DFT results

1. Cd2HgTe3 (Pmn2_1, orthorhombic), substitutional Zn on the Cd site (site 1 of 2), 1 in 8: r2SCANh calculated width of the largest electronic gap close to E_F 0.967 eV, calculated E_LUMO − E_HOMO 0.967 eV
2. Rb2NaIrCl6 (I4/m, tetragonal), neutral native Cl interstitial, 30-atom cell: DFT-r2SCAN calculated width of the largest electronic gap close to E_F 1.606 eV, calculated E_LUMO − E_HOMO 0.000 eV
3. Y2CN2O2 (P63/mmc): DFT-HSE06 calculated width of the largest electronic gap close to E_F 5.188 eV, calculated E_LUMO − E_HOMO 5.188 eV
4. K2TaNbO6 (Cm, monoclinic), substitutional Zr on the Nb site, 1 in 4: DFT-HSE06 calculated width of the largest electronic gap close to E_F 3.347 eV, calculated E_LUMO − E_HOMO 0.000 eV, maximum local spin moment 0.059 μB; vs lab value: undoped KTa0.5Nb0.5O3 (alloy): band gap = 3.6 eV
5. chalcopyrite silver gallium sulfide (I-42d, tetragonal): DD-RSH-CAM calculated width of the largest electronic gap close to E_F 2.614 eV, calculated E_LUMO − E_HOMO 2.614 eV; vs lab value: band gap = 2.7 eV (chalcopyrite, 298 K)
6. Ca2AsI (R-3m, rhombohedral), neutral F interstitial, 28-atom cell: DFT-r2SCAN calculated width of the largest electronic gap close to E_F 1.950 eV, calculated E_LUMO − E_HOMO 0.000 eV
7. Rb5NaO2Te (P4/mmm), neutral Rb vacancy (12-fold site), 36-atom cell: DFT-HSE06 calculated width of the largest electronic gap close to E_F 0.855 eV, maximum local spin moment 0.503 μB
8. Y2Te3 (Fddd): DFT-HSE06 calculated width of the largest electronic gap close to E_F 1.282 eV, calculated E_LUMO − E_HOMO 1.282 eV
9. magnesium orthosilicate (Mg2SiO4) (I-42d, tetragonal), neutral O vacancy, 56-atom cell: PBEsol+D3(BJ) calculated width of the largest electronic gap close to E_F 3.056 eV, calculated E_LUMO − E_HOMO 3.056 eV; vs lab value: undoped Mg2SiO4 (forsterite, Pnma): band gap = 7.8 eV
10. chalcopyrite zinc silicon arsenide: DFT-HSE06 calculated width of the largest electronic gap close to E_F 1.806 eV, calculated E_LUMO − E_HOMO 1.806 eV; vs lab value: band gap = 1.7 eV (chalcopyrite, 298 K)
11. Ag2GeS3 (Cc): AM05 calculated width of the largest electronic gap close to E_F 0.463 eV, calculated E_LUMO − E_HOMO 0.463 eV; vs lab value: Ag2GeS3 (Cmc21): band gap = 2.04 eV (powder, UV-vis diffuse reflectance)
12. NaCaIrH6 (F-43m, cubic), neutral native H interstitial, 72-atom cell: DFT-PBEsol calculated width of the largest electronic gap close to E_F 3.168 eV, calculated E_LUMO − E_HOMO 0.000 eV